Simulation summary

formula & space group & system & method & remark & result & observed \\
\hline
In2GaAlSb4 & Fmm2 & - & PET-OMat-S+D3(BJ) (machine-learned potential) & - & V/N 32 A^3/atom & - \\
tetragonal Ni$_{6}$CoFe$_{7}$ & P4/mmm & -1.2% [001] uniaxial strain & DFT-PBEsol & - & average DOS within approximately ±0.4 eV of the Fermi level 0.957 states/eV per atom; spin polarization ratio near the Fermi energy -19.82 %; largest single-site spin moment (m$_{max}$) 2.519 μ_B; energy difference ΔE with respect to the unstrained lattice 0.915 meV atom⁻¹; stress along the uniaxial loading direction (positive for tension) -2.003 GPa & - \\
cadmium tin diphosphide chalcopyrite & - & - & PET-OMat-S (machine-learned potential) & - & formation energy -0.1 eV atom⁻¹ & formation enthalpy = -89.8 kJ/mol \\
Pb5S4Se & C2/m & -1.5% biaxial strain in the (001) plane & DFT (r2SCAN) & - & distance from S to its farthest first-shell neighbor 3.043 angstrom; out-of-plane strain ε$_{⊥}$ for the (001) orientation 1.133 % & - \\
hexagonal niobium monophosphide (NbP) & P6$_{3}$/mmc & - & PET-MAD-S 1.6 (machine-learned potential) & doubtful: it relaxed to a cell whose proportions differ from the given one's by over 8% & formation energy -0.7 eV atom⁻¹ & - \\
monoclinic W$_{4}$SeTe$_{7}$ & Pm & - & DFT (r2SCAN) & - & calculated electronic band gap 0.9 eV & - \\
rhombohedral NbTaAg$_{2}$O$_{6}$ & R3 & at a pressure of 6 GPa & HSEsol & - & calculated direct band gap 2.803 eV & - \\
cubic SnZnAc$_{2}$ & Fm$\bar{3}$m & -1% biaxial strain parallel to (001) & rSCAN & - & average DOS within approximately ±0.2 eV of the Fermi level 0.794 states/eV per atom; average electron speed at the Fermi level 3.906 10⁵ m/s & - \\
orthorhombic ZnSn$_{3}$O$_{4}$ & Fmm2 & - & LDA+U & doubtful: it includes the strain energy of another functional's geometry & total energy minus that of the Pmm2 configuration in which 35% of pairs are unlike -8.452 meV atom⁻¹ & - \\
trigonal AlGa$_{2}$Sb$_{3}$ & P3m1 & -0.8% biaxial strain parallel to (0001) & HSE06@PBE & - & calculated direct band gap 0.704 eV & - \\
trigonal Zn$_{2}$CaO$_{3}$ & P3m1 & - & HSE06@PBE & - & calculated direct band gap 2.754 eV & - \\
hcp elemental magnesium & - & - & DFT (r2SCAN) & without LO-TO splitting & highest phonon wavenumber at q = 0 (without LO–TO splitting) 271 1/cm & highest zone-centre phonon = 7.23 THz (hcp, 290 K, Γ3+ mode, from force-constant fit to measured phonon data) \\
orthorhombic NaBCl$_{4}$ & Cmcm & - & HSE06@PBE & - & calculated direct band gap 7.284 eV & - \\
W2MoS6 & - & sheet, +4.8% uniaxial strain along a shortest lattice vector, other dimensions held & HSE03 & - & calculated electronic band gap 1.8 eV & - \\
orthorhombic ZnSrOTe & Cmcm & - & SevenNet-l3i5 (machine-learned potential) & - & V/N 22 A^3/atom & - \\
trigonal GeSi$_{4}$C$_{4}$Sn & P3m1 & +2% biaxial strain parallel to (10$\bar{1}$0) & DFT-PBEsol & - & V/N 13 A^3/atom & - \\
tetragonal Zr$_{2}$Hf$_{3}$Eu$_{6}$S$_{16}$ & I4/mmm & - & PBE+U & - & largest single-site spin moment (m$_{max}$) 6.740 μ_B & - \\
La6AlPb & P4/mmm & - & DFT-PBEsol & - & V/N 30 A^3/atom & - \\
Zn3SSeTe & P3m1 & - & DFT-PBE & - & elastic constant C$_{13}$ 30.71 GPa; elastic constant C$_{33}$ 104.6 GPa; elastic constant C$_{44}$ 22.69 GPa; ν$_{H}$ 0.291; aggregate compressional wave velocity V$_{P}$ 4.238 km s⁻¹; shear sound speed (polycrystalline) 2.302 km s⁻¹ & - \\
rhombohedral WVCN & R3m & - & PET-OMAD-S (machine-learned potential) & - & bulk elastic modulus 310 GPa & - \\
Nb & Im-3m & at 4 GPa & DFT-PBE & - & V/N 18 A^3/atom & Nb (Im-3m) at ambient pressure: volume = 17.98 Å³/atom (diffraction) \\
Cd2SbI & R-3m & - & DFT (LDA) & - & average DOS within approximately ±0.2 eV of the Fermi level 0.318 states/eV per atom; average electron speed at the Fermi level 6.845 10⁵ m/s & - \\
cubic barium bismuth oxide & Fm$\bar{3}$m & - & DFT-PBEsol & - & formation energy -1.8 eV atom⁻¹ & - \\
Co4GeSi3 & R3 & - & SevenNet-0 (machine-learned potential) & - & V/N 11 A^3/atom & - \\
hexagonal BAlN$_{2}$ & P$\bar{6}$m2 & - & DFT-PBE & - & formation energy -0.4 eV atom⁻¹ & - \\
monoclinic molybdenum(VI) sulfide (MoS$_{3}$) & P2$_{1}$/m & - & rVV10 & - & D$_{calc}$ 3.284 g cm⁻³; average distance from each atom to its closest neighbor 2.214 angstrom; cell parameter a 6.130 angstrom; b-axis length 4.469 angstrom; length of lattice vector c 7.402 angstrom; conventional unit cell angle β 106.7 degrees & - \\
orthorhombic AgW$_{4}$ & Fmmm & - & DFT-PBE & - & calculated electronic band gap 0.0 eV & - \\
monoclinic W$_{3}$HfSi$_{3}$Ge & Pm & at the lattice parameters of HfTi$_{3}$Si$_{3}$Ge & DFT-PBE & - & average DOS within approximately ±0.2 eV of the Fermi level 0.622 states/eV per atom & - \\
W2N & P-31m & +1% biaxial strain in the (0001) plane & optB88-vdW & - & average DOS within approximately ±0.2 eV of the Fermi level 0.492 states/eV per atom; energy difference ΔE with respect to the unstrained lattice 1.931 meV atom⁻¹; average in-plane normal stress (+ tensile, − compressive) 2.656 GPa & - \\
rhombohedral Al$_{4}$InN$_{5}$ & R3m & at the lattice parameters of InGa$_{4}$N$_{5}$ & LAK & - & harmonic average of the effective mass of holes over crystal directions 0.764 m_e & - \\
rhombohedral CoPSe$_{3}$ & R$\bar{3}$ & - & rev-vdW-DF2 & - & average DOS within approximately ±0.2 eV of the Fermi level 0.246 states/eV per atom & - \\
NiCO3 & R-3c & +2% uniaxial strain along [11-20] & DFT-PBEsol & - & net magnetization 0.0 Bohr magnetons per atom & - \\